DFT results

The neutral point defect Vac_H in SrBeAsH in P4/nmm, No. 129 (32 atoms/cell) was studied in HSE06, where its calculated largest gap near EF equals 1.479 eV and its calculated energy gap between occupied and unoccupied states equals 0.000 eV.
VNiGa2 in P4/mmm, No. 123 was studied in HSE06, where its average DOS within approximately ±0.2 eV of the Fermi level equals 0.302 states/eV per atom and its average band velocity magnitude at EF equals 5.921 10⁵ m/s.
The point defect Si_Sb in CsSnSb in P6_3mc, No. 186 (1 out of 8) was studied in MACE-MPA-0 (machine-learned potential), where its ΔE_sub equals 1.22 eV.
The point defect Ca_Ba in Ba4SrB3N6 in Im-3m, No. 229 (1 out of 8) was studied in r2SCAN, where its average DOS within approximately ±0.4 eV of the Fermi level equals 0.435 states/eV per atom.
Sc2Co2Si in C2/c, No. 15 was studied in HSE12s, where its average DOS within approximately ±0.2 eV of the Fermi level equals 0.580 states/eV per atom.
IrAu8 in I4/mmm, No. 139 was studied in PET-MAD-S 1.6 (machine-learned potential), where its formation energy equals 0.15 eV per atom.
Within mBEEF, the (100) surface of K2CdSnS4 in C2 (17.7 Å film) (remark: doubtful: it includes the strain energy of another functional's geometry) is found to have a surface energy γ of 0.28 J/m2.
bct elemental tin in I4/mmm, No. 139 was studied in r2SCAN, where its volume per atom equals 27.2 Å3/atom. When Sn (I4/mmm) is measured, the volume is 29.51 Å³/atom (diffraction).
Within r2SCAN, the point defect Ir_Sr (10-fold site) in palmierite-type strontium orthovanadate (1 out of 6) (remark: doubtful: differences from other cells or methods may come from unequal k-meshes, smearings or other settings) is found to have a maximum spin magnetic moment on a single atom of 1.933 μ_B.
Within r2SCAN, the neutral point defect Si_i in Si5C in P2/m, No. 10 (24 atoms/cell) is found to have a largest displacement magnitude among host-lattice atoms of 1.456 Å.
Within r2SCAN+D3(BJ)-ATM, Lu2BiO2 in I4/mmm, No. 139 is found to have a volume per atom of 18.8 Å3/atom.
The (110) surface of Ag2GeS2Se in Cmc21 (12.0 Å film) was studied in HSE06, where its surface energy γ equals 0.24 J/m2.